Simulation summary

Calculations on an O-on-N substitution in Sr3NBi in P63/mmc (substituted fraction x = 1/6) with PBEsol yield a calculated largest eigenvalue gap in the neighborhood of the Fermi level of 0.381 eV and a calculated highest occupied to lowest unoccupied eigenvalue gap of 0.000 eV. As measured, undoped Sr3NBi (Pm-3m) has a band gap of 0.89 eV (powder, diffuse reflectance).
Calculations on a S-on-O substitution (site 3 of 3) in Sr2YSbO6 in P21/c (substituted fraction x = 1/24) with HSE06 yield a calculated largest eigenvalue gap in the neighborhood of the Fermi level of 5.121 eV and a calculated highest occupied to lowest unoccupied eigenvalue gap of 5.121 eV.
Calculations on ordered Ga0.5Al0.5P0.5Sb0.5 in P3m1 with HSE06 yield a calculated largest eigenvalue gap in the neighborhood of the Fermi level of 0.207 eV and a calculated highest occupied to lowest unoccupied eigenvalue gap of 0.207 eV.
Calculations on CaMnF5 in C2/c with r²SCAN0 (remark: not the ground state; doubtful) yield a calculated largest eigenvalue gap in the neighborhood of the Fermi level of 4.281 eV.
With LDA, we obtain for a Ga-on-W substitution in α-tungstic oxide in P4/nmm (substituted fraction x = 1/8) a calculated largest eigenvalue gap in the neighborhood of the Fermi level of 1.068 eV and a calculated highest occupied to lowest unoccupied eigenvalue gap of 0.000 eV. As measured, undoped WO3 (P21/c) has a band gap of 2.7 eV (indirect).
Calculations on a P-on-Te substitution (site 2 of 2) in TeS in P212121 (substituted fraction x = 1/16) with HSE06+D3(BJ) yield a calculated largest eigenvalue gap in the neighborhood of the Fermi level of 1.059 eV and a calculated highest occupied to lowest unoccupied eigenvalue gap of 0.000 eV.
With DD-RSH-CAM, we obtain for a Zn-on-Au substitution in Cs3Au2I in P4/mmm (25% Zn doping) (remark: doubtful: a missing or small moment may come from starting with too little spin, or none) a calculated largest eigenvalue gap in the neighborhood of the Fermi level of 1.106 eV, a total spin magnetic moment of the cell of 0.000 μ_B and a largest single-site spin moment (m_max) of 0.000 μ_B.
Calculations on a neutral Li interstitial in Ge4Si3 in Cm (42-atom cell) with HSE06 yield a calculated largest eigenvalue gap in the neighborhood of the Fermi level of 0.989 eV and a calculated highest occupied to lowest unoccupied eigenvalue gap of 0.000 eV.
Calculations on a Cr-on-In substitution in corundum-type indium sulphide (substituted fraction x = 1/12) with N12 yield a calculated largest eigenvalue gap in the neighborhood of the Fermi level of 0.747 eV and a calculated highest occupied to lowest unoccupied eigenvalue gap of 0.747 eV. When undoped In2S3 (β, I41/amd) is measured, the band gap is 2.0 eV (direct).
Calculations on anti-PbCl2-type caesium sulphide with GW (G0W0 from r²SCAN) yield a calculated largest eigenvalue gap in the neighborhood of the Fermi level of 3.572 eV and a calculated highest occupied to lowest unoccupied eigenvalue gap of 3.572 eV.
With HSE06, we obtain for a neutral C monovacancy (site 4 of 6) in ordered Hf0.5Ti1.5SiC3 in P3m1 (calculated in a cell of 48 atoms) (remark: doubtful: the moment doesn't fit the electron count, so bands are partly filled on this k-mesh) a calculated largest eigenvalue gap in the neighborhood of the Fermi level of 0.571 eV, a calculated highest occupied to lowest unoccupied eigenvalue gap of 0.000 eV, a total spin magnetic moment of the cell of 1.5 μ_B and a largest single-site spin moment (m_max) of 0.183 μ_B.
Calculations on a neutral Se monovacancy (next to 1 Cd and 5 Sn) in CdSn4Se5 in I4 (calculated in a cell of 30 atoms) with MN15 (remark: doubtful) yield a calculated largest eigenvalue gap in the neighborhood of the Fermi level of 1.605 eV and a calculated highest occupied to lowest unoccupied eigenvalue gap of 1.605 eV.
Calculations on a neutral Li interstitial defect in Sc2CrH6 in Fm-3m (calculated in a cell of 36 atoms) with HSE06 yield a calculated largest eigenvalue gap in the neighborhood of the Fermi level of 1.302 eV and a calculated highest occupied to lowest unoccupied eigenvalue gap of 0.000 eV.
With HISS, we obtain for AgAlSiSe4 in I-4 a calculated largest eigenvalue gap in the neighborhood of the Fermi level of 3.360 eV and a calculated highest occupied to lowest unoccupied eigenvalue gap of 3.360 eV.
With DD-RSH-CAM, we obtain for P substituting for O (site 2 of 4) in Sr3Sn2O7 in Cmcm (1 in 14) (remark: doubtful: a hybrid seldom loses a moment, so this one has probably kept a false state from its start) a calculated largest eigenvalue gap in the neighborhood of the Fermi level of 0.909 eV, a calculated highest occupied to lowest unoccupied eigenvalue gap of 0.000 eV, a total spin magnetic moment of the cell of 0.000 μ_B and a largest single-site spin moment (m_max) of 0.000 μ_B.
With r²SCAN+rVV10, we obtain for a neutral Zn vacancy in H2ZnSO5 in C2/c (36-atom cell) a calculated largest eigenvalue gap in the neighborhood of the Fermi level of 5.345 eV and a calculated highest occupied to lowest unoccupied eigenvalue gap of 0.000 eV.
With DD-r²SCANH, we obtain for NiCO5 in P1 (remark: doubtful: a missing or small moment may come from starting with too little spin, or none) a calculated largest eigenvalue gap in the neighborhood of the Fermi level of 2.722 eV and a calculated highest occupied to lowest unoccupied eigenvalue gap of 2.722 eV.
With DD-RSH-CAM, we obtain for an As-on-Te substitution (site 1 of 2) in ordered ZnS0.375Se0.375Te0.25 in P3m1 (substituted fraction x = 1/6) a calculated largest eigenvalue gap in the neighborhood of the Fermi level of 1.259 eV and a calculated highest occupied to lowest unoccupied eigenvalue gap of 0.000 eV.
Calculations on Sr4Sn2PO7 in Cmm2 (pair in the far arrangement) with LDA yield a calculated largest eigenvalue gap in the neighborhood of the Fermi level of 1.405 eV and a calculated highest occupied to lowest unoccupied eigenvalue gap of 0.000 eV.
Calculations on a S-on-Se substitution in Bi3SbSeTe5 in R3m (substituted fraction x = 1/4) with r²SCAN+rVV10 yield a calculated largest eigenvalue gap in the neighborhood of the Fermi level of 0.592 eV and a calculated highest occupied to lowest unoccupied eigenvalue gap of 0.592 eV.
Calculations on Ge2Bi3SbTe8 in P1 with N12-SX yield a calculated largest eigenvalue gap in the neighborhood of the Fermi level of 0.955 eV and a calculated highest occupied to lowest unoccupied eigenvalue gap of 0.955 eV.
With PBEsol, we obtain for a P-on-O substitution (2-fold site) in K3DyV2O8 in P-3m1 (12.5% P doping) (remark: not the ground state) a calculated largest eigenvalue gap in the neighborhood of the Fermi level of 0.982 eV and a calculated highest occupied to lowest unoccupied eigenvalue gap of 0.098 eV.
Calculations on a neutral Ga-on-As antisite (next to 2 Al, 1 Ga and 1 In) in InGaAlAs3 in C2 (36-atom cell) with HSE06 (remark: doubtful: the moment doesn't fit the electron count, so bands are partly filled on this k-mesh) yield a calculated largest eigenvalue gap in the neighborhood of the Fermi level of 0.373 eV, a calculated highest occupied to lowest unoccupied eigenvalue gap of 0.000 eV, a total spin magnetic moment of the cell of 1 μ_B and a largest single-site spin moment (m_max) of 0.141 μ_B.
With HSE06, we obtain for LaBiAl2O6 in R3 a calculated largest eigenvalue gap in the neighborhood of the Fermi level of 4.607 eV and a calculated highest occupied to lowest unoccupied eigenvalue gap of 4.607 eV.